* NbSiSb (P4/nmm): r2SCAN energy of formation -0.5 eV per atom
* IrPTe (Pca21): r2SCAN+SOC (remark: doubtful: it includes the strain energy of another functional's geometry) energy of formation -0.6 eV per atom
* W2MoSe3STe2 (Cm): r2SCAN+D3(BJ) energy of formation -0.5 eV per atom
* LaPdGa2Si (Imm2): r2SCAN energy of formation -0.8 eV per atom
* Li2BaSiSTeSe2 (Cm): PBEsol energy of formation -1.2 eV per atom
* AlB2-type zirconium boride: r2SCAN energy of formation -1.1 eV per atom [expt.: formation enthalpy -78 kcal/mol (single crystal, 298.15 K)]
* Cs2InBiI6 (Fm-3m): HSE06 energy of formation -1.1 eV per atom
* Ba3Au4Cu2 (C2/m): MACE-MPA-0 (machine-learned potential) energy of formation -0.5 eV per atom
* Sr3YZn4 (P4/mmm): HSE06 (remark: doubtful: it includes the strain energy of another functional's geometry) energy of formation -0.2 eV per atom
* BaTiO3 (C2221): optPBE-vdW (remark: doubtful: it includes the strain energy of another functional's geometry) energy of formation -3.4 eV per atom [expt.: BaTiO3 (P4mm): formation enthalpy -394.8 kcal/mol]
* MoPt2Se2S3Te (P1): MACE-MPA-0 (machine-learned potential) (remark: doubtful: it includes the strain energy of another functional's geometry) energy of formation -0.3 eV per atom
* Sc4FeCo3 (I4/mmm): PET-OMat-S (machine-learned potential) energy of formation -0.3 eV per atom
* Al2S2Se (C2/m): SevenNet-l3i5+D3(BJ) (machine-learned potential) energy of formation -1.0 eV per atom
* CaBiTeSeBr (C2/m): r2SCAN+D3(BJ) (remark: doubtful: it includes the strain energy of another functional's geometry) energy of formation -1.3 eV per atom
* TaMnNiRh5 (Pmmm): BEEF-vdW energy of formation -0.3 eV per atom
* WPt2Si3 (Pmc21): r2SCAN energy of formation -0.6 eV per atom
* strontium monotelluride (SrTe) (P63/mmc): PET-OMAD-S (machine-learned potential) energy of formation -1.7 eV per atom
* La6SbBi5 (C2/m): rev-vdW-DF2 (remark: doubtful: it includes the strain energy of another functional's geometry) energy of formation -1.1 eV per atom
* barium aluminum oxide (BaAl2O4) (C2): PBEsol energy of formation -3.1 eV per atom [expt.: BaAl2O4 (P63): formation enthalpy -2324 kJ/mol (298 K, Kubaschewski's thermochemical tables)]
* delta′-dititanium nitride: r2SCAN energy of formation -1.5 eV per atom [expt.: Ti2N (P42/mnm): formation enthalpy -397.4 kJ/mol (handbook value quoted as experimental)]
* CaNi3 (R-3m): r2SCAN energy of formation -0.1 eV per atom
* SnPb2Ge2Si (Cm): PBEsol energy of formation 0.2 eV per atom
* Fe5AgPt3Ni (Pmm2): HSE06 (remark: doubtful: it includes the strain energy of another functional's geometry) energy of formation -0.3 eV per atom
* MgLa2 (Cmcm): r2SCAN energy of formation -0.1 eV per atom